Computed values

Compound & Space group & System & expt. & Theory & Remark & Result \\
\hline
MoSeTe & P-3m1, #164 & freestanding sheet, 2 layers & - & PET-OMat-S+D3(BJ) (machine-learned potential) & - & cleaving energy 0.54 J/m² \\
TaMoSTe3 & P3m1, #156 & - & - & PBE+D3(BJ) & doubtful & DOS near E_F (about ±0.4 eV) 0.496 states/eV per atom \\
PdHfSi & Pnma, #62 & (001) slab, 7.6 Å film & - & PBE & - & average nearest-neighbour interatomic distance 2.578 Å; geometric slab thickness excluding atomic radii 6.159 Å; closest atom–atom distance 2.482 Å \\
TiGeO4 & Cmmm & (010) surface, 9.6 Å film & - & PBE & - & calculated minimum direct energy gap 0.765 eV \\
Au2Ba & P6/mmm, #191 & - & volume = 27.44 Å³/atom (diffraction) & PBEsol & - & volume 27.5 Å³ per atom \\
WTaTe4 & P-6m2, #187 & neutral tellurium vacancy (next to 3 W), 24-atom cell & - & optB88-vdW & doubtful & DOS near E_F (about ±0.4 eV) 0.520 states/eV per atom \\
antifluorite lithium sulfide & - & (110) slab, 6.0 Å film & - & RPBE & - & E_vac − E_VBM 4.99 eV \\
delta-molybdenum mononitride & P63mc, #186 & tin substituting for molybdenum (site 2 of 2), 1 in 16 & - & LDA & doubtful: it includes the strain energy of another functional's geometry & substitution energy E_sub 5.35 eV \\
NbGe2 (niobium digermanide) & P3212, #153 & neutral niobium-on-germanium antisite defect, 27-atom cell & - & PBEsol & - & DOS near E_F (about ±0.4 eV) 0.390 states/eV per atom \\
Zn2MgHg2S2Te3 & Pm, #6 & - & - & r2SCAN & doubtful: it includes the strain energy of another functional's geometry & heat of formation -0.52 eV/atom \\
LiOH (lithium hydroxide) & P4/nmm, #129 & - & volume = 9.08 Å³/atom (diffraction) & r2SCAN+D3(BJ) & - & volume 8.3 Å³ per atom \\
ZnSiN2 & R3m & (11-20) surface, 9.2 Å film & - & PBEsol+D3(BJ) & - & EA 4.35 eV \\
WGeSi & I4mm, #107 & - & - & PET-MAD-S 1.6 (machine-learned potential) & - & stiffness matrix element C44 151.9 GPa \\
Sn2GeSi3C6 & P-62m, #189 & - & - & r2SCAN+rVV10 & doubtful: the cell and its end members may not have kept one structure & mixing energy relative to GeSiC2 and SnSiC2 in the P-6m2 structure -29.82 meV atom⁻¹ \\
VSe2 (vanadium diselenide) & P-3m1, #164 & freestanding sheet, 3 layers & VSe2 (P-3m1): work function = 5 eV (film, 1 layer, 300 K, synchrotron photoemission) & vdW-DF & - & electron work function 5.06 eV \\
ZnTl2GeSe4 & I-42m, #121 & (100) slab, 4.0 Å film & - & HSE06@PBE & - & EA 4.50 eV \\
Y3C2Br & P-3m1, #164 & - & - & PBE & doubtful: it includes the strain energy of another functional's geometry & heat of formation -0.90 eV/atom \\
β-germanium nitride & P63/m, #176 & (0001) slab, 7.8 Å film & - & WC & doubtful: it includes the strain energy of another functional's geometry & surface formation energy 2.14 J/m² \\
Mg3Zn4S6Se & P1 & neutral Mg vacancy (site 1 of 3), 28-atom cell & - & PBEsol & doubtful: the moment doesn't fit the electron count, so bands are partly filled on this k-mesh & net spin magnetisation per cell 1.1 μB; maximum spin magnetic moment on a single atom 0.183 μB \\
LaPd2Ge2 & I4/mmm & - & - & PBEsol & - & DOS near E_F (about ±0.4 eV) 0.576 states/eV per atom \\
NiSi2 (nickel disilicide) & Fm-3m, #225 & (111) slab, 12.4 Å film & NiSi2 (Fm-3m): work function = 5.03 eV & vdW-DF2 & - & electron work function 4.64 eV \\
Ag (silver) & Fm-3m, #225 & (110) slab, 4.2 Å film & - & LDA & - & average nearest-neighbour interatomic distance 2.736 Å; geometric slab thickness excluding atomic radii 2.704 Å; closest atom–atom distance 2.704 Å \\
TaVC2 & P4/mmm, #123 & (110) slab, 6.5 Å film & - & PBE & - & electron work function 3.77 eV \\
Cd4LaNaP4 & P2/m, #10 & (100) slab, 21.0 Å film & - & PBEsol & - & calculated band-gap energy 0.85 eV \\
211 MAX phase AlNb2C & - & neutral carbon vacancy, 32-atom cell, from the pure elements & - & SevenNet-l3i5 (machine-learned potential) & - & formation energy E_f 2.03 eV \\
WC (tungsten carbide) & P63/mmc, #194 & (10-10) slab, 12.6 Å film & - & WC & - & DOS near E_F (about ±0.2 eV) 0.324 states/eV per atom \\
BiSbSeTe2 & R3m, #160 & tin substituting for antimony, under +2.4% of biaxial strain in the (0001) plane, 14.3% Sn & - & PBE+D3(BJ) & doubtful: the moment doesn't fit the electron count, so bands are partly filled on this k-mesh & net spin magnetisation per cell 0.812 μB; maximum spin magnetic moment on a single atom 0.097 μB \\
SnGeSi4 & Imm2, #44 & (100) slab, 4.0 Å film, hydrogen-capped & - & PBEsol & - & E_vac − E_VBM 4.76 eV \\
hexagonal close-packed ruthenium & - & (0001) slab, 12.9 Å film & - & PBE & - & average nearest-neighbour interatomic distance 2.610 Å; geometric slab thickness excluding atomic radii 10.56 Å; closest atom–atom distance 2.585 Å \\
Cd2NF & R-3m, #166 & - & - & PET-MAD-S 1.6 (machine-learned potential) & - & stiffness matrix element C44 17.70 GPa; isotropic Poisson ratio (VRH) 0.375; polycrystalline longitudinal sound velocity 4.229 km/s; aggregate shear-wave velocity V_S 1.892 km/s; elastic Debye temperature θ_D 261.4 K \\
TlAs & - & thin film exposing the (110) face, about 9 Å thick, with Bi for the outermost As & - & PBE & - & DOS near E_F (about ±0.2 eV) 0.169 states/eV per atom \\
HfGe5N4O6 & Cm, #8 & - & - & MACE-MPA-0+D3(BJ) (machine-learned potential) & - & heat of formation -1.26 eV/atom \\